DFT results

Task: estimate the PBEsol result for Rh6Sm2BC (Fm-3m).
Answer: mean density of states in a window of roughly ±0.2 eV centred on E_F 2.202 states/eV per atom, spin polarisation of the electronic states near the Fermi level 79.06 % and largest local magnetic moment (spin contribution) 5.275 Bohr magnetons

Task: estimate the PET-MAD-S 1.6 (machine-learned potential) result for Cs4SiGeS6 (Cm).
Answer: compression modulus 16 GPa

Task: estimate the r2SCANh result for FeLa2LiO6 (R-3) (remark: not the ground state).
Answer: largest local magnetic moment (spin contribution) 2.612 Bohr magnetons

Task: estimate the r2SCAN result for Cd3HgS3Se (R3m).
Answer: cell volume per atom 26.4 Å3/atom

Task: estimate the PET-OMAD-S (machine-learned potential) result for ZnHg2CaS4 (P3m1).
Answer: lattice thermal conductivity (κ_xx + κ_yy + κ_zz)/3 at 300 K 0.830 W/m-K, lattice contribution to the thermal conductivity normal to the c axis at 300 K 1.077 W/m-K, lattice thermal conductivity parallel to c (300 K) 0.338 W/m-K and mean κ_lat of the monoisotopic crystal at T = 300 K 0.834 W/m-K

Task: estimate the r2SCAN+D3(BJ) result for V2TiWS8 (Pmm2).
Answer: net magnetic moment μ 0.14 μB/atom

Q: What does r2SCAN give for V3Ba2O9 (P21) (-1% biaxial strain in the (001) plane)?
A: The longest Ba–neighbour distance in the first coordination sphere is 3.205 Å and the strain component in the direction normal to (001) is 0.613 %.

Task: estimate the r2SCAN result for GaInBP3 (Cm).
Answer: lattice parameter a 12.41 Å, lattice constant b 3.684 Å, unit-cell parameter c 5.406 Å, density 4.300 g/cm3, mean distance to the closest neighbouring atom 2.151 Å and angle between the a and c axes of the conventional cell 115.8 °

Task: estimate the r2SCAN result for Hf2RuRh (Fm-3m).
Answer: cell volume per atom 16.9 Å3/atom

Task: estimate the r2SCAN+SOC result for ZnRh2Ta (P4/mmm).
Answer: mean density of states in a window of roughly ±0.2 eV centred on E_F 0.724 states/eV per atom and mean magnitude of the group velocity on the Fermi surface 4.426 10⁵ m/s

Task: estimate the MACE-MPA-0 (machine-learned potential) result for InGa4P2Bi3 (I-4m2).
Answer: cell volume per atom 28.8 Å3/atom

Task: estimate the HSE06 result for Pt9TiHf2 (P-3m1).
Answer: computed energy band gap 0.00 eV

Q: What does r2SCAN give for Ge (P21/m)?
A: The lowest q = 0 optical phonon frequency ν_opt (minus sign if imaginary) is 55.52 cm⁻¹, the lattice thermal conductivity (κ_xx + κ_yy + κ_zz)/3 at 300 K is 22.02 W/m-K and the mean κ_lat of the monoisotopic crystal at T = 300 K is 23.86 W/m-K.
Experimentally, Ge (cubic, Fd-3m) has a thermal conductivity of 0.59 W/(cm K).

Q: What does LDA give for HgCs2Te (Fm-3m)?
A: The computed energy band gap is 1.65 eV.

Task: estimate the r2SCAN result for CuNaS (P-6m2).
Answer: hole effective mass (harmonic mean over directions) 0.437 m0

Q: What does BLYP give for V4S3O3 (C2)?
A: The mean density of states in a window of roughly ±0.2 eV centred on E_F is 0.668 states/eV per atom, the spin polarisation of the electronic states near the Fermi level is 98.94 % and the largest local magnetic moment (spin contribution) is 1.894 Bohr magnetons.

Task: estimate the PBEsol+SOC result for SnCuO3 (Pmma).
Answer: computed energy band gap 0.00 eV

Q: What does HSE06 give for La2MgZnN (P4/mmm) (at 1.5 GPa)?
A: The lowest q = 0 optical phonon frequency ν_opt (minus sign if imaginary) is -72.87 cm⁻¹.

Task: estimate the SevenNet-0 (machine-learned potential) result for Sc2Se3 (Pnma) (+1.5% biaxial strain in the (001) plane).
Answer: ΔE vs. the undeformed cell 2.449 meV per atom and mean biaxial stress (tension positive) 1.206 GPa

Q: What does DD-RSH-CAM give for ThNF (R-3m) (+2.25% biaxial strain in the (0001) plane, other dimensions held)?
A: The computed minimum vertical band gap is 4.261 eV.
Experiment gives unstrained ThNF (R-3m) a band gap of 3.0 eV (approximate experimental value).

Q: What does r2SCAN give for InGa2Sb3 (P63mc)?
A: The ΔE_f is -0.20 eV atom⁻¹.

Task: estimate the r2SCAN result for Al2PAs (Pmc21) (+1.5% uniaxial strain along [100], other dimensions held).
Answer: ΔE vs. the undeformed cell 2.276 meV per atom and uniaxial stress (tension positive) 2.229 GPa

Q: What does PBEsol give for MgYSn2 (I4/mmm) (remark: without LO-TO splitting)?
A: The highest-frequency Γ mode without LO–TO splitting is 230 cm⁻¹.

Q: What does LDA give for NiPtCo4 (P6/mmm) (remark: doubtful: it includes the strain energy of another functional's geometry)?
A: The ΔE_f is 0.09 eV atom⁻¹.